{"compound": "MgAu2SiS2Se2", "space_group": "C2", "method": "r²SCAN", "cell volume per atom [Å³ per atom]": 23.6}
{"compound": "Li2TeCl6", "space_group": "P-31c", "method": "r2SCAN+D3(BJ)", "cell volume per atom [Å³ per atom]": 22.8}
{"compound": "Re2Nb2S7Te", "space_group": "Pm", "system": "+0.5% strain applied along the [010] axis", "method": "MACE-MPA-0+D3(BJ) (machine-learned potential)", "cell volume per atom [Å³ per atom]": 18.9}
{"compound": "In5La4S13", "space_group": "Pbam", "method": "r2SCAN+D4", "cell volume per atom [Å³ per atom]": 23.5, "experiment": "volume 23.38 Å³/atom (diffraction)"}
{"compound": "Al9NbTi2", "space_group": "C2/m", "system": "(001) biaxial strain, ε = +1%", "method": "GGA-PBEsol", "cell volume per atom [Å³ per atom]": 15.8}
{"compound": "Ni3Pt4W2", "space_group": "C2/m", "system": "+2.4% strain applied along the [100] axis", "method": "GGA-PBEsol", "cell volume per atom [Å³ per atom]": 13.6}
{"compound": "Hg3Be3SeTe5", "space_group": "P3m1", "method": "SCAN+rVV10", "cell volume per atom [Å³ per atom]": 26.9}
{"compound": "NiAs-type magnesium sulfide", "method": "PET-OMAD-S (machine-learned potential)", "cell volume per atom [Å³ per atom]": 17.5, "experiment": "MgS (Fm-3m): volume 17.61 Å³/atom (diffraction)"}
{"compound": "Ga2Al2InP3As2", "space_group": "Cm", "method": "SevenNet-l3i5 (machine-learned potential)", "cell volume per atom [Å³ per atom]": 23.0}
{"compound": "hafnium silicate", "space_group": "F-43m", "method": "r²SCAN", "cell volume per atom [Å³ per atom]": 23.0, "experiment": "HfSiO4 (I41/amd): volume 10.73 Å³/atom (diffraction)"}
{"compound": "IrY6O12", "space_group": "R-3", "method": "MACE-MPA-0 (machine-learned potential)", "cell volume per atom [Å³ per atom]": 13.9}
{"compound": "ZnCsAs3O6", "space_group": "R3", "method": "MACE-MPA-0 (machine-learned potential)", "cell volume per atom [Å³ per atom]": 21.0}